Calculated properties

Formula  Space group  Case  observed  Theory  Remark  Result
trigonal CdHgZnSe3  P3m1  at the lattice parameters of CdHgZnS3  -  HSE06  -  calculated E_gap 1.0 eV
triclinic C23H11F5O2S2  P-1  -  -  PET-OMat-S+D3(BJ) (machine-learned potential)  doubtful: the cell isn't fully relaxed  lowest zone-center optical phonon frequency (negative if imaginary) -68.60 1/cm
TiNbGe2Si2  C2  -0.8% uniaxial strain along [010]  -  PET-OMAD-S (machine-learned potential)  -  strain-induced change in total energy 0.755 meV/atom; uniaxial tensile stress (negative in compression) -1.983 GPa
orthorhombic Sc6S2OSe6  Imm2  biaxially strained by -3.6% in the (001) plane  -  r²SCAN  -  mean atomic volume 30 Å³/atom
rhombohedral KYbO2  R-3m  at the lattice parameters of RbYbO2  -  HSE06  4f levels left out  calculated E_gap 5.0 eV
orthorhombic Co3Pt5  Cmmm  ISPIN = 1  -  SOGGA11  -  mean atomic volume 14 Å³/atom
orthorhombic Co3Zn2B2  Cmmm  -  -  r²SCAN  doubtful  mean atomic volume 10 Å³/atom
monoclinic TaPdTe4  Cm  -  -  optB88-vdW  -  mean density of states in a window of roughly ±0.2 eV centred on E_F 0.565 states/eV per atom
tetragonal C2HgN2  I-42d  -  a = 9.693, c = 8.896 Å (single crystal), density = 4.003 g/cm³ (single crystal, 295 K, printed as specific gravity)  HSE06+D3  -  cell parameter a 9.638 Å; c-axis lattice parameter 8.995 Å; volumetric mass density 4.016 g/cm3; mean NN distance 1.332 Å; shortest N nearest-neighbour distance 1.155 Å; longest N bond length in the first coordination shell 1.155 Å
cubic Co  P4132  ε_biax = -3.6% in the (001) plane, all other strains zero  unstrained Co (P63/mmc): saturation moment per atom = 1.7 μB (bulk)  r²SCAN  -  magnetic moment per atom 1.7 μB per atom
monoclinic NbRu3O8  C2/m  -  -  SCAN  -  mean density of states in a window of roughly ±0.4 eV centred on E_F 0.631 states/eV per atom
trigonal In3AlNSb3  P3m1  -  -  r²SCAN  -  ΔE_f 0.1 eV per atom
trigonal Ba3Nb2SnO9  P-3m1  biaxially strained by +1% in the (10-10) plane  -  LDA  -  mean density of states in a window of roughly ±0.4 eV centred on E_F 0.289 states/eV per atom
tetragonal CuAgB2S4  I-4  -  -  HSE06  -  calculated direct gap E_g,dir 3.069 eV; hole effective mass (harmonic mean over directions) 0.753 m_0
tetragonal Ca2MgAg4Al3  P-4m2  -  -  PET-MAD-S 1.6 (machine-learned potential)  -  Hill shear modulus 16.57 GPa; isotropic Young's modulus in the Voigt–Reuss–Hill (VRH) scheme 45.50 GPa; elastic stiffness constant C11 76.39 GPa; elastic stiffness constant C12 42.56 GPa; elastic stiffness constant C13 57.53 GPa; elastic stiffness constant C33 74.72 GPa
orthorhombic Hf2ZrVN4  Pmmm  external pressure of 12 GPa  -  r²SCAN  -  mean density of states in a window of roughly ±0.2 eV centred on E_F 0.289 states/eV per atom; spin polarization near the Fermi level 4.98 %; maximum atom-resolved spin moment 1.872 μB
orthorhombic Ba2HfS4  Pbam  -  -  r²SCAN  -  volumetric mass density 4.996 g/cm3; mean NN distance 2.701 Å; cell parameter a 7.733 Å; cell length b 12.28 Å; c-axis lattice parameter 4.069 Å; Ba-site bond length averaged over the 7 nearest neighbours 3.179 Å
Nb3Ru5Cu4  Pmmm  -  -  PBEsol  -  ΔE_f -0.1 eV per atom
rhombohedral InGa2Al4N7  R3m  -  -  PET-MAD-S 1.6 (machine-learned potential)  -  Hill shear modulus 106.5 GPa; isotropic Young's modulus in the Voigt–Reuss–Hill (VRH) scheme 268.4 GPa; elastic stiffness constant C11 358.5 GPa; elastic stiffness constant C12 109.0 GPa; elastic stiffness constant C13 81.19 GPa; elastic stiffness constant C33 419.5 GPa
orthorhombic BaP2O4H4  Ccce  ε_[001] = -1%, uniaxial  -  evGW0@r2SCAN  -  calculated direct gap E_g,dir 8.232 eV
Mg3Cd3Se2Te4  P3m1  -  -  MACE-MPA-0 (machine-learned potential)  -  elastic stiffness constant C44 10.59 GPa; VRH Poisson's ratio 0.345; longitudinal wave velocity of the polycrystalline aggregate 3.400 km/s; shear sound speed (polycrystalline) 1.653 km/s; Debye temperature (elastic) 171.9 K
orthorhombic VCrB4  Pmma  -  -  PBEsol  -  longitudinal wave velocity of the polycrystalline aggregate 10.27 km/s; shear sound speed (polycrystalline) 6.318 km/s; Debye temperature (elastic) 1058 K
V2TaGe6  C222  on the lattice of Hf2TaGe6  -  PBEsol  -  mean density of states in a window of roughly ±0.2 eV centred on E_F 0.592 states/eV per atom
MnF3  C2/c  spins up-up-down-down  -  PBEsol  -  magnetic moment per atom 0.0 μB per atom
Cd4OS3  Pmn21  +1.5% uniaxial strain along [100]  -  HSE06  -  calculated E_gap 1.8 eV
rhombohedral MnSe2  R-3m  at the lattice parameters of MnS2  MnSe2 (P-3m1): saturation moment per atom = 1.3 μB (monolayer, film, approximate, MBE-grown on GaSe-seeded GaAs)  HSE06  -  magnetic moment per atom 1.0 μB per atom
PtTe2  P-3m1  -  volume = 24.43 Å³/atom (diffraction)  PET-OMat-S (machine-learned potential)  -  mean atomic volume 26 Å³/atom
orthorhombic Mn3Al3SiGe2  Aem2  -  -  HSE06  -  energy relative to the ordered Fmm2 structure -2.289 meV/atom
tetragonal BeCaO2  I-42d  ε_biax = +1.5% in the (001) plane, all other strains zero  -  HSE06  -  calculated direct gap E_g,dir 6.404 eV; median optical transition energy E_med 11.69 eV; strain-induced change in total energy 5.163 meV/atom; mean in-plane stress (negative in compression) 5.723 GPa
tetragonal Cs2InCl5  P4/mmm  ε_[100] = -0.5%, uniaxial  -  PBEsol  -  strain-induced change in total energy 0.053 meV/atom; uniaxial tensile stress (negative in compression) -0.099 GPa
Nb4Mn3Fe  Pmmm  +1.6% biaxial strain in the (010) plane  -  r²SCAN  -  magnetic moment per atom 0.1 μB per atom
rhombohedral TaMo2N3  R32  -  -  HSE06  -  bulk modulus K 384 GPa